* NaBaP (P-62m): LDA atomic volume 27 Å3/atom; vs measured: volume = 28.37 Å³/atom (diffraction)